{"compound": "beta-aluminum titanate", "space_group": "Cmcm", "system": "point defect Pd_Ti, 1 out of 6", "method": "GW (G0W0@r²SCAN)", "theoretical widest gap near the Fermi level [eV]": 3.591, "theoretical gap between filled and empty levels [eV]": 3.591}
{"compound": "AlGaP2S6Se2", "space_group": "P1", "method": "SOGGA11-X", "remark": "doubtful: it includes the strain energy of another functional's geometry", "energy of mixing from AlPS3Se and GaPS3Se in the P1 structure [meV/atom]": 0.048}
{"compound": "Al₆Rh₅Pt", "space_group": "Cmmm", "method": "PBEsol", "formation energy [eV/atom]": -1.06}
{"compound": "ZnSr₂O₂I₂", "space_group": "I4/mmm", "system": "free-standing 2D crystal, thickness 1 layer", "method": "r²SCAN+D3(BJ)", "theoretical smallest direct gap [eV]": 3.548}
{"compound": "PdAuSnSb", "system": "(11-20) film, about 8 Å thick, with Pb for the outermost Sn", "method": "optPBE-vdW", "density of states within about 0.2 eV of the Fermi level [states/eV per atom]": 0.454}
{"compound": "ordered HfSb₀.₂₅As₀.₂₅P₀.₅", "space_group": "P6̄m2", "method": "HSE06", "density of states within about 0.2 eV of the Fermi level [states/eV per atom]": 0.167}
{"compound": "Li₂SeI₆", "space_group": "R3̄", "method": "rVV10", "hole mass (harmonic mean over directions) [m_e]": 1.008, "shear modulus (Hill average) [GPa]": 9.72, "Young's modulus (Hill average) [GPa]": 24.84, "elastic constant C11 [GPa]": 37.47, "elastic constant C12 [GPa]": 11.15}
{"compound": "Al₃PAs₂ (010)", "space_group": "Imm2", "system": "film thickness 6.0 Å", "method": "LDA", "remark": "doubtful: it includes the strain energy of another functional's geometry", "surface energy [J/m2]": 0.99}
{"compound": "gamma-Nb₄N₃", "space_group": "I4/mmm", "system": "point defect Y_Nb (5-fold site), 1 out of 20", "method": "r2SCAN", "lattice constant a [Å]": 4.424, "lattice constant c [Å]": 8.640, "mean distance from the doped site to its 5 nearest neighbours [Å]": 2.294, "change in volume per atom [%]": 1.587}
{"compound": "RbPS₃", "space_group": "Immm", "system": "point defect Sb_P, 1 out of 8", "method": "HSE06", "theoretical widest gap near the Fermi level [eV]": 2.703, "theoretical gap between filled and empty levels [eV]": 2.703}
{"compound": "CuAu₂", "space_group": "I4/mmm", "system": "point defect Cd_Au, 1 out of 18", "method": "vdW-DF3-opt1", "density of states within about 0.4 eV of the Fermi level [states/eV per atom]": 0.281}
{"compound": "cubic aluminum nitride", "space_group": "F4̄3m", "measured": "AlN (P63mc): volume = 10.43 Å³/atom (diffraction)", "method": "HSE06", "volume [Å³/atom]": 10.4}
{"compound": "MgTiZn2", "space_group": "Fm-3m", "system": "(110) surface, 11.1 Å film", "method": "HSE12", "density of states within about 0.2 eV of the Fermi level [states/eV per atom]": 0.332}
{"compound": "NiRhY₃ (010)", "space_group": "P2₁/m", "system": "film thickness 3.9 Å", "method": "LDA", "work function [eV]": 2.29}
{"compound": "Ta₂TiSi₂", "space_group": "P4/mbm", "method": "vdW-DF-cx", "density of states within about 0.4 eV of the Fermi level [states/eV per atom]": 0.359}
{"compound": "CaO₃ (010)", "space_group": "Aea2", "system": "film thickness 9.1 Å", "method": "r2SCAN", "surface energy [J/m2]": 0.68}
{"compound": "ScYNa₂Se₄", "space_group": "P2/m", "system": "neutral point defect Vac_Y, 32-atom supercell", "method": "r²SCAN+D3(BJ)", "remark": "doubtful: the moment doesn't fit the electron count, so bands are partly filled on this k-mesh", "net spin moment of the cell [μB]": 2.667, "largest spin moment on one atom [μB]": 0.386}
{"compound": "BiY₂Te", "space_group": "R3̄m", "system": "point defect I_Te, 1 out of 7", "method": "HSE06", "density of states within about 0.4 eV of the Fermi level [states/eV per atom]": 0.390}
{"compound": "Zn₄HgMgS₆", "space_group": "P3m1", "system": "neutral point defect Mg_Zn (site 4 of 4), 36-atom cell, μi = μi(pure element)", "method": "MACE-MPA-0 (machine-learned potential)", "formation energy [eV]": -1.22}
{"compound": "In₂CuPd₈", "system": "(100)-oriented film, approximately 13 Å thick, indexed in the ordered unit cell, with Ga on the outermost In sites", "method": "PBEsol", "density of states within about 0.2 eV of the Fermi level [states/eV per atom]": 0.598}
{"compound": "GeSSe", "space_group": "Pmm2", "system": "free-standing 2D crystal, thickness 1 layer", "method": "HSE06+BSE", "binding energy of the lowest direct exciton [eV]": 0.945}
{"compound": "NiLa₃ (100)", "space_group": "Pnma", "system": "film thickness 7.0 Å", "method": "r2SCAN", "density of states within about 0.2 eV of the Fermi level [states/eV per atom]": 1.186}
{"compound": "Sn₄TiS₅Se₅", "system": "free-standing 2D crystal", "method": "LDA", "remark": "doubtful", "ionization energy [eV]": 6.12}
{"compound": "SnAl₄Y", "space_group": "F4̄3m", "system": "neutral point defect Y_Sn, 48-atom supercell", "method": "optB88-vdW", "density of states within about 0.4 eV of the Fermi level [states/eV per atom]": 0.558}
{"compound": "NiPd₆Mn", "space_group": "P4/mmm", "system": "point defect Li_Pd (next to 2 Mn, 2 Ni and 8 Pd), 1 out of 24", "method": "r2SCAN", "remark": "doubtful: the cells may be in different spin or electronic states, so their differences needn't come from the stated change", "substitution energy [eV]": -0.77}
{"compound": "ordered Mg₁.₅Zn₀.₅GeO₄", "space_group": "R3̄m", "system": "point defect Si_Ge, 1 out of 4", "method": "B3PW91", "theoretical widest gap near the Fermi level [eV]": 4.870, "theoretical gap between filled and empty levels [eV]": 4.870}
{"compound": "NbTi₂CN₂ (110)", "space_group": "I4mm", "system": "film thickness 8.6 Å", "method": "HSE12+SOC", "remark": "doubtful: it includes the strain energy of another functional's geometry", "surface energy [J/m2]": 1.55}
{"compound": "yttrium indium oxide", "space_group": "P6₃cm", "system": "point defect Pd_In, 1 out of 6", "measured": "undoped YInO3 (P63cm): band gap = 3.8 eV (powder, diffuse reflectance edge)", "method": "r²SCAN+D3(BJ)-ATM", "theoretical widest gap near the Fermi level [eV]": 0.740, "theoretical gap between filled and empty levels [eV]": 0.740}
{"compound": "Sn₆Au₂NiPd₆", "space_group": "P3m1", "method": "r²SCAN+SOC", "density of states within about 0.4 eV of the Fermi level [states/eV per atom]": 0.374}
{"compound": "HgAg₂GeS₂Se₂", "space_group": "Fmm2", "method": "r²SCAN+SOC", "theoretical smallest direct gap [eV]": 0.229}
{"compound": "MgCs₂Cl₄ (100)", "space_group": "I4/mmm", "system": "film thickness 12.6 Å", "method": "N12-SX", "theoretical smallest direct gap [eV]": 5.525}
{"compound": "Sn₂CuAuPd", "system": "(112̄0)-oriented film, approximately 9 Å thick, indexed in the ordered unit cell, with Sb on the outermost Sn sites", "method": "HSEsol", "theoretical band gap [eV]": 0.00}